## CdScGaC2 [P-4m2]
PBEsol results
remark: doubtful
density of states N(E) averaged over approximately EF ± 0.2 eV: 0.057 states/eV per atom

## SrZrO3 [Pnma, no. 62]
PBEsol results
average electron effective mass: 0.67 m_e

## IrCu5 [R-3m, no. 166]
TPSS results
remark: doubtful: it includes the strain energy of another functional's geometry
formation energy from the elements: 0.45 eV/atom

## half-Heusler LiZnAs [F-43m]
LDA results
lowest optical phonon frequency at Γ (imaginary shown as negative): 189.8 cm^-1

## Sr2CuO2Br2 [I4/mmm, no. 139], biaxially strained by -1.2% in the (100) plane
PBE+D3(BJ) results
atomic volume: 19.2 Å^3/atom
lab value: unstrained Sr2CuO2Br2 (I4/mmm): volume 19.50 Å³/atom (diffraction)

## AgCuAl [I4mm, no. 107]
PBE results
atomic volume: 14.8 Å^3/atom

## IrCo7 [Fmmm, no. 69]
vdW-DF-cx results
formation energy from the elements: 0.04 eV/atom

## HfZnO3 [R32], +0.75% uniaxial strain along [0001]
PBEsol results
mean ε_trans: -0.200 %

## Fe8PtNi3 [P-3m1], -0.75% uniaxial strain along [0001]
PBEsol results
mean ε_trans: 0.210 %

## DyFeCo4 [P-6m2]
PET-OMat-S (machine-learned potential) results
lowest optical phonon frequency at Γ (imaginary shown as negative): 77.41 cm^-1

## CsCaI2Br [Pmmm, no. 47], biaxially strained by -1% in the (001) plane
PBEsol results
strain energy Es: 1.083 meV/atom
average in-plane stress (σxx + σyy)/2 (tensile > 0): -0.405 GPa

## Ru4GePb [P-6]
PET-OMat-S (machine-learned potential) results
atomic volume: 16.3 Å^3/atom

## AuAg2In [P3m1], +2.4% biaxial strain in the (11-20) plane
PBEsol results
remark: doubtful: it includes the strain energy of another functional's geometry
strain energy Es: 11.12 meV/atom

## KCrCl3 [Pm-3m, no. 221]
PBEsol results
atomic volume: 23.1 Å^3/atom

## GeO2 [C2, no. 5]
r2SCAN+D3(BJ) results
computed direct band gap: 4.229 eV
lab value: GeO2 (rutile, P42/mnm): band gap 4.68 eV (10 K, optical absorption)

## HgSnSeTe [P-6m2]
LDA results
remark: doubtful: it includes the strain energy of another functional's geometry
formation energy from the elements: -0.02 eV/atom

## MgFeSe2 [Cm, no. 8]
PET-OMat-S (machine-learned potential) results
bulk modulus K: 49 GPa

## ordered Mg0.5Zn0.5O [P3m1, no. 156]
PBEsol results
energy difference ΔE with respect to the P-3m1 ordered configuration: -1.685 meV/atom

## Ga2AlP3 [Imm2, no. 44]
MACE-MPA-0 (machine-learned potential) results
atomic volume: 20.9 Å^3/atom

## Heusler YAu2In [Fm-3m]
r2SCAN results
density of states N(E) averaged over approximately EF ± 0.2 eV: 0.404 states/eV per atom
Fermi velocity averaged over the Fermi surface: 8.769 10⁵ m/s

## TiSi2O6 [C222, no. 21]
LDA results
computed E_gap: 4.36 eV

## Nd2ZnTiO6 [P4/mmm, no. 123], at p = 10 GPa
PBEsol results
relative volume variation: -4.634 %

## HfCrC2 [P4/mmm, no. 123]
MACE-MPA-0 (machine-learned potential) results
remark: not the ground state
Hill-averaged shear modulus GH: 153.8 GPa
VRH-averaged elastic modulus E: 372.7 GPa
elastic modulus C11: 404.9 GPa
elastic modulus C12: 159.9 GPa
elastic modulus C13: 78.13 GPa
elastic modulus C33: 497.9 GPa

## Ru3NiPt2Al6 [Cmmm]
r2SCAN results
formation energy from the elements: -0.92 eV/atom

## SnGeO4 [P-421m]
PBEsol results
average electron effective mass: 0.19 m_e

## cubic BaTiO3 [Pm-3m, no. 221], [110] axis strained uniaxially by -1.2%
rigid-ion Morse (force field) results
atomic volume: 12.8 Å^3/atom
lab value: unstrained BaTiO3 (Pm-3m): volume 12.87 Å³/atom (diffraction)

## Sr2ZnMoO6 [Fm-3m, no. 225], +2.25% biaxial (110) strain at constant perpendicular cell length
PBE0@PBE results
computed direct band gap: 4.789 eV

## ScVCl6 [P-31m]
PBE+D3(BJ) results
density of states N(E) averaged over approximately EF ± 0.2 eV: 0.735 states/eV per atom
spin polarization P close to the Fermi level: 100 %
largest atomic spin magnetic moment: 1.627 Bohr magnetons

## Sc2InN3 [Immm, no. 71]
PBE results
lattice parameter along the a axis: 3.250 Å
lattice parameter b: 4.583 Å
cell parameter along the c axis: 9.675 Å
ρ: 5.687 g/cc
mean NN distance: 2.244 Å
shortest bond length from In to its first coordination sphere: 2.291 Å

## CoBr2, 2D form
PBE results
remark: not the ground state; doubtful
IP: 6.07 eV

## TiWNbC2 [R3m, no. 160]
PET-OMat-S (machine-learned potential) results
bulk modulus K: 231 GPa

## ordered Zr0.25Ti0.75O2 [Cm, no. 8], +3% [100] uniaxial strain, lateral dimensions fixed
rigid-ion Morse (force field) results
strain energy Es: 7.172 meV/atom
uniaxial stress (+ tensile, − compressive): 6.148 GPa